Task: estimate the optB88-vdW result for a sheet of HfZrSnSe6 (P312) (1 layer).
Answer: VBM depth below vacuum 5.96 eV

Task: estimate the GGA-PBE result for the (11-20) surface of NaAgClBr (R3m) (4.1 Å film).
Answer: VBM depth below vacuum 6.55 eV

Task: estimate the HSE06@PBE result for a two-dimensional structure of SnPtS$_2$Se$_2$ (No. 12) (2-layer stack).
Answer: VBM depth below vacuum 5.83 eV

When PbS (Fm-3m) is measured, the ionisation energy is 5 eV (photoemission threshold).
Q: What does GGA-PBEsol give for the (001) surface of galena (PbS) (Fm-3m) (6.0 Å film)?
A: The VBM depth below vacuum is 4.57 eV.

Task: estimate the vdW-DF-C09 result for a two-dimensional structure of Hf$_2$ZrS$_3$Se$_3$ (No. 8) (3-layer stack) (remark: doubtful).
Answer: VBM depth below vacuum 5.69 eV

Experiment gives GeS0.5Se0.5 (alloy, Pnma) an ionisation energy of 5.6 eV (XPS).
Q: What does PBE0@PBE give for a two-dimensional structure of ordered GeS$_{0.5}$Se$_{0.5}$ (No. 11) (3-layer stack)?
A: The VBM depth below vacuum is 5.21 eV.

In the lab, ZnTe (F-43m) shows an ionisation energy of 5.79 eV.
Q: What does GGA-PBEsol give for the wurtzite zinc telluride (10$\bar{1}$0) surface (7.4 Å thick film)?
A: The VBM depth below vacuum is 5.21 eV.

Q: What does GGA-PBEsol give for the Ga$_2$NAs (110) surface (No. 12) (3.4 Å thick film)?
A: The VBM depth below vacuum is 4.62 eV.

Q: What does GGA-PBE give for the (001) surface of Ba2HfO4 (I4/mmm) (13.5 Å film)?
A: The VBM depth below vacuum is 3.61 eV.

Q: What does LDA give for a two-dimensional structure of BiSbSTe$_2$ (remark: doubtful)?
A: The VBM depth below vacuum is 5.12 eV.

Q: What does GGA-PBE give for the (11-20) surface of In4GaAs4Sb (R3m) (4.3 Å film)?
A: The VBM depth below vacuum is 5.04 eV.

Task: estimate the HSE06@PBE result for the (11-20) surface of MgZn2Te3 (P3m1) (4.4 Å film).
Answer: VBM depth below vacuum 6.05 eV

Q: What does LDA give for the beta-sodium disulfide (11$\bar{2}$0) surface (No. 194) (4.5 Å thick film)?
A: The VBM depth below vacuum is 3.79 eV.

Q: What does r2SCAN+D3(BJ)-ATM give for the (11$\bar{2}$0) surface plane of RbSbF$_6$ (rubidium hexafluoroantimonate) (No. 148) (11.6 Å thick film)?
A: The VBM depth below vacuum is 10.17 eV.

Q: What does GGA-PBE give for the ordered Cd$_{0.2}$Zn$_{0.8}$S$_{0.2}$Te$_{0.8}$ (100) surface (No. 44) (8.7 Å thick film)?
A: The VBM depth below vacuum is 5.42 eV.

Q: What does GGA-PBE give for the (010) surface of Cd3SSeTe (Imm2) (11.1 Å film)?
A: The VBM depth below vacuum is 5.40 eV.

Q: What does HSE give for the t-zirconium oxide (100) surface (9.1 Å thick film)?
A: The VBM depth below vacuum is 6.01 eV.

Q: What does LDA give for the (001) surface plane of YNbO$_4$ (yttrium niobate) (No. 13) (10.6 Å thick film)?
A: The VBM depth below vacuum is 7.37 eV.

Q: What does PBE+D4 give for the (100) surface of theta-Al2O3 (C2/m) (11.6 Å film)?
A: The VBM depth below vacuum is 6.93 eV.

Task: estimate the PBE+D3(BJ) result for a sheet of CdI2-type MgBr2 (P-3m1) (2 layers).
Answer: VBM depth below vacuum 7.32 eV

Q: What does GGA-PBEsol give for the (10$\bar{1}$0) surface plane of MgTe (magnesium telluride) (No. 186) (3.9 Å thick film)?
A: The VBM depth below vacuum is 5.84 eV.

Measurements on GaSb (F-43m) find an ionisation energy of 4.76 eV.
Task: estimate the GGA-PBEsol result for the (11-20) surface of wurtzite GaSb (P63mc) (6.5 Å film).
Answer: VBM depth below vacuum 4.96 eV

Q: What does HSE06@PBE give for a two-dimensional structure of ordered W$_{0.5}$Mo$_{0.5}$S$_{1.25}$Se$_{0.75}$ (No. 8) (1 layer thick) (remark: doubtful)?
A: The VBM depth below vacuum is 5.65 eV.

Q: What does WC give for the (100) surface plane of BaH$_2$ (barium hydride) (No. 62) (9.9 Å thick film)?
A: The VBM depth below vacuum is 4.71 eV.